Li13Sn5 in P-3m1, +0.8% uniaxial deformation along [1-100] by r2SCAN -> atomic volume 18 Å^3/atom; vs lab value: unstrained Li13Sn5 (P-3m1): volume = 18.20 Å³/atom (diffraction)
HfWO5 in I4mm by r2SCAN -> atomic volume 19 Å^3/atom
Ba2Mg2MnF10 in C2/m by PBE+U -> largest local magnetic moment (spin contribution) 4.670 Bohr magnetons
ordered AlP0.5As0.5 in R3m by SevenNet-l3i5 (machine-learned potential) -> E_f -0.6 eV/atom
RbCdBr3 in P63mc by WC (remark: doubtful: it includes the strain energy of another functional's geometry) -> ΔE (vs. Pm-3m phase) -27.17 meV/atom
InAlPAs in Pmm2 by PW91 -> atomic volume 25 Å^3/atom
CoAsO3 in R3c by MS2 -> computed electronic band gap 0.9 eV
K4Ni2VO6 in C2/m by PBE+U -> E_f -1.6 eV/atom
Cu3Au-type La3In, biaxial ε∥ = -2%, (110) plane by r2SCAN -> computed electronic band gap 0.0 eV; vs lab value: unstrained La3In (Pm-3m): band gap = 0 eV (a metal, no gap)
GeSi4C4Sn in P3m1 by MACE-MPA-0 (machine-learned potential) (remark: doubtful: it relaxed to a cell whose proportions differ from the given one's by over 8%) -> E_f 0.2 eV/atom
PbSiGe2 in P-4m2, -2% uniaxial deformation along [110] by PBEsol -> near-Fermi-level density of states (DOS, window half-width ≈ 0.4 eV) 0.155 states/eV per atom, total energy per atom referenced to zero strain 1.992 meV/atom, uniaxial stress (+ tensile, − compressive) -1.154 GPa
Al3AsSb2 in P3m1 by PBEsol+D3 -> atomic volume 27 Å^3/atom